First-principles data

tetragonal GeO₂ by PET-OMat-S (machine-learned potential) => average volume per atom 10 Å^3/atom [experiment: volume = 9.26 Å³/atom (diffraction)]
Na3As-type Li₃P, biaxially strained by +1.5% in the (112̄0) plane by PBEsol => incompressibility 37 GPa [experiment: Li3P (hexagonal Na3As-type, P63/mmc): bulk modulus = 30 GPa (powder, 300 K, XRD pressure-volume data)]
zinc-blende BeSe, 20 GPa by r2SCAN (remark: without LO-TO splitting) => top zone-centre optical mode 625 cm⁻¹ [experiment: BeSe (F-43m): highest zone-centre phonon = 501 cm⁻¹ (film, Raman scattering)]
Nb₂AlC MAX phase by PBE => electronic density of states near the Fermi level (within about 0.2 eV) 0.407 states/eV per atom
zinc-blende InSb (space group F-43m), at 2 GPa by PBE (remark: without LO-TO splitting) => top zone-centre optical mode 177 cm⁻¹ [experiment: InSb (zinc blende, F-43m) at ambient pressure: highest zone-centre phonon = 180 cm⁻¹ (Raman spectroscopy)]
ordered Cd₀.₇₅Mg₀.₂₅S (space group P4̄m2) by PBE => average volume per atom 25 Å^3/atom
Ni₃PdIn₂ (space group P6̄m2) by MACE-MPA-0 (machine-learned potential) => average volume per atom 17 Å^3/atom
zinc-blende ZnS (space group F-43m) by LDA => conduction-band effective mass 0.17 m_0 [experiment: electron mass = 0.34 m_e (zincblende, average mass at zone centre)]
ScAuGe (space group P6₃mc) by PBEsol (remark: doubtful) => ρ(300 K) 53 μΩ·cm [experiment: resistivity = 60 μΩ cm (polycrystal, 300 K)]
T2-MgAl2C2 (space group P-3m1) by PBEsol+D3(BJ) => reciprocal of the direction-averaged inverse hole effective mass 0.600 m_0
Ruddlesden-Popper Ba₂SnO₄ (space group I4/mmm), +1.6% strain applied along the [001] axis by WC => computed minimum direct band gap 2.998 eV
Ni₃Pb (space group Pm3̄m) by LDA => average volume per atom 13 Å^3/atom